trigonal BaMgCu2P2 (barium magnesium copper phosphide) (space group P-3m1, no. 164) ((11-20) in-plane biaxial strain of +1%) was studied in HSE12s, where its atomic volume equals 19.2 Å3/atom.

Within GGA-PBEsol, orthorhombic TiNiGe (titanium nickel germanide) (space group Pnma, no. 62) is found to have an atomic volume of 13.5 Å3/atom.

tetragonal KGaTe2 (potassium gallium telluride) (space group I-42d, no. 122) was studied in HSE, where its atomic volume equals 36.9 Å3/atom.

Fe2Pt3Ni (space group C2/m) was studied in r²SCAN+rVV10, where its atomic volume equals 13.5 Å3/atom.

Within PET-OMat-S (machine-learned potential), hexagonal InN2SiZr4 (space group P-6m2, no. 187) is found to have an atomic volume of 16.7 Å3/atom.

orthorhombic K2TlCl3 (potassium thallium chloride) (space group Immm, no. 71) was studied in HSE, where its atomic volume equals 32.8 Å3/atom.

Within GGA-PBEsol, PbSiO4 (space group P2221) is found to have an atomic volume of 18.0 Å3/atom.

cubic TiRhAs (titanium rhodium arsenide) (space group F-43m, no. 216) (uniaxial strain ε = +1% along [111]) was studied in SCAN+rVV10, where its atomic volume equals 16.5 Å3/atom. As measured, unstrained TiRhAs (Pnma) has a volume of 14.88 Å³/atom (diffraction).

Within MACE-MPA-0 (machine-learned potential), hexagonal TiNbWN3 (titanium niobium tungsten nitride) (space group P-6, no. 174) is found to have an atomic volume of 10.1 Å3/atom.

rhombohedral YScO2 (yttrium scandium oxide) (space group R-3m, no. 166) (under 12 GPa) was studied in r²SCAN, where its atomic volume equals 15.3 Å3/atom.

Within r²SCAN+D3(BJ), hexagonal Sc-Ag-Ga compound Sc3AgGa5 (space group P-62m, no. 189) is found to have an atomic volume of 17.5 Å3/atom.

Within DFT-LDA, Ag2Ga2SSe3 (space group R3m) is found to have an atomic volume of 21.5 Å3/atom.

Within HSE12, tetragonal Cs2NbF4 (cesium niobium fluoride) (space group I4/mmm, no. 139) (remark: doubtful: this method may have relaxed the cell to another structure than the given one) is found to have an atomic volume of 20.5 Å3/atom.

Within vdW-DF3-opt2, tetragonal In5P4Sb (space group I-4m2, no. 119) is found to have an atomic volume of 27.7 Å3/atom.

Within r²SCAN-L, tetragonal Mg-Ni compound MgNi (space group P4/mmm, no. 123) is found to have an atomic volume of 13.7 Å3/atom.

Within HSE, orthorhombic Sb2S3 (antimony(III) sulfide) (space group Fdd2, no. 43) is found to have an atomic volume of 31.0 Å3/atom. In the lab, Sb2S3 (Pnma) shows a volume of 24.41 Å³/atom (diffraction).

Within r²SCAN+rVV10, NbRu3 (space group P63/mmc) is found to have an atomic volume of 14.4 Å3/atom.

orthorhombic AuCuGeLa2SnZn4 (space group Amm2, no. 38) was studied in HISS, where its atomic volume equals 20.5 Å3/atom.

Within MACE-MPA-0 (machine-learned potential), Zn4HfSn3O12 (space group P-1) is found to have an atomic volume of 11.5 Å3/atom.

Within GGA-PBEsol, orthorhombic BIn3P3Sb (space group Amm2, no. 38) is found to have an atomic volume of 23.3 Å3/atom.

rhombohedral Br4FLi5 (space group R-3m, no. 166) was studied in AM05, where its atomic volume equals 17.9 Å3/atom.

monoclinic AlBInP3 (space group Cm, no. 8) (uniaxial strain ε = -1.2% along [010]) was studied in r²SCAN, where its atomic volume equals 18.5 Å3/atom.

HfSiO4 (space group I41/amd) (-1% biaxial strain in the (110) plane) was studied in SevenNet-l3i5 (machine-learned potential), where its atomic volume equals 10.9 Å3/atom. Experimentally, unstrained HfSiO4 (I41/amd) has a volume of 10.73 Å³/atom (diffraction).

Within r²SCAN+rVV10, monoclinic BrFGe (space group C2/m, no. 12) is found to have an atomic volume of 24.1 Å3/atom.

triclinic Cu2GaInSSe3 (space group P1, no. 1) was studied in GGA-PBEsol, where its atomic volume equals 21.9 Å3/atom.

monoclinic Mg-Ag-Al compound MgAgAl4 (space group C2/m, no. 12) was studied in GGA-PBEsol, where its atomic volume equals 17.1 Å3/atom.

Within r²SCAN, cubic Y3AlN (yttrium aluminum nitride) (space group Pm-3m, no. 221) is found to have an atomic volume of 21.7 Å3/atom.

FrNiH (space group Cmcm) was studied in HSE, where its atomic volume equals 24.5 Å3/atom.

NbPt2 (space group Immm) (+1% uniaxial strain along [010]) was studied in HISS, where its atomic volume equals 15.5 Å3/atom. Experiment gives unstrained NbPt2 (Immm) a volume of 15.60 Å³/atom (diffraction).

Within OFR2, blue gold (AuIn2) is found to have an atomic volume of 23.3 Å3/atom. In experiments on AuIn2 (Fm-3m), the volume is 22.91 Å³/atom (diffraction).

trigonal MgCdZnO3 (magnesium cadmium zinc oxide) (space group P3m1, no. 156) was studied in PET-MAD-S 1.6 (machine-learned potential), where its atomic volume equals 13.2 Å3/atom.

Within HSE, monoclinic Cu2ZnIn2S5 (copper zinc indium sulfide) (space group Cm, no. 8) is found to have an atomic volume of 21.2 Å3/atom.